Computed values

Ta$_{8}$C$_{5}$ in R$\bar{3}$m, -1.5% uniaxial strain along [0001] / MACE-MPA-0 (machine-learned potential) / V/N: 13 Å3/atom
B1 PbS, started as R3m / r²SCAN+rVV10 / formation enthalpy: -0.7 eV atom⁻¹ [expt.: formation enthalpy -100.4 kJ/mol (298 K)]
InGaBSb$_{3}$ in P3m1 / RPBE / formation enthalpy: 0.2 eV atom⁻¹
cubic SrVO3 in Pm-3m / PBEsol / density of states within about 0.2 eV of the Fermi energy: 0.312 states/eV per atom / max. atomic spin moment m$_{s}$: 0.000 μ_B
WTaTe$_{4}$, sheet, -1.5% biaxial strain in its plane / PBE / density of states within about 0.2 eV of the Fermi energy: 0.251 states/eV per atom / average in-plane stress (tensile positive): -1.878 N/m
NiAs-type NiBi, -2% uniaxial strain along [0001] / r²SCAN / lowest q = 0 optical phonon frequency ν$_{opt}$ (minus sign if imaginary): 92.09 cm-1
Sc$_{3}$B$_{2}$N$_{5}$ in C2/m / LDA (remark: doubtful: it includes the strain energy of another functional's geometry) / formation enthalpy: -1.3 eV atom⁻¹
defect chalcopyrite HgGa$_{2}$Se$_{4}$, -1% biaxial strain in the (001) plane / PBE0@PBE / computed lowest direct bandgap: 2.465 eV [expt.: unstrained HgGa2Se4 (thiogallate, I-4): smallest direct gap 1.95 eV (300 K, optical)]
LaScInN$_{3}$ in Imm2 / AM05 (remark: doubtful: the gap is so narrow that the bands may be inverted) / electron effective mass m*: 0.21 m0
Ca$_{2}$Sb in I4/mmm / PBE / V/N: 32 Å3/atom [expt.: Ca2Sb (I4mm): volume 30.04 Å³/atom (diffraction)]
ThNi$_{2}$Ge$_{2}$ in I4/mmm / PBEsol (remark: without LO-TO splitting) / highest-frequency Γ mode without LO–TO splitting: 258 cm-1
CoNiGeSi in P2$_{1}$/m, +2% biaxial strain in the (010) plane / revPBE / density of states within about 0.2 eV of the Fermi energy: 0.442 states/eV per atom / strain-induced change in total energy: 3.986 meV atom⁻¹ / mean in-plane stress (negative in compression): 2.735 GPa
TaO$_{2}$Cl in P4/mmm / LDA (remark: doubtful: it includes the strain energy of another functional's geometry) / formation enthalpy: -2.5 eV atom⁻¹
HfZr2WF12 in R-3m / PET-OMat-S (machine-learned potential) (remark: doubtful: it relaxed to a cell whose proportions differ from the given one's by over 8%) / V/N: 19 Å3/atom
CdI2-type SnSe$_{2}$ / PBE+D3(BJ) / Hill shear modulus: 19.64 GPa / VRH Young's modulus: 49.51 GPa / elastic stiffness c11: 102.6 GPa / elastic stiffness c12: 28.31 GPa / elastic stiffness c13: 17.99 GPa
ZrPtSi in F$\bar{4}$3m, -1% biaxial strain in the (001) plane / GW (G0W0 from LDA) / computed band gap: 1.6 eV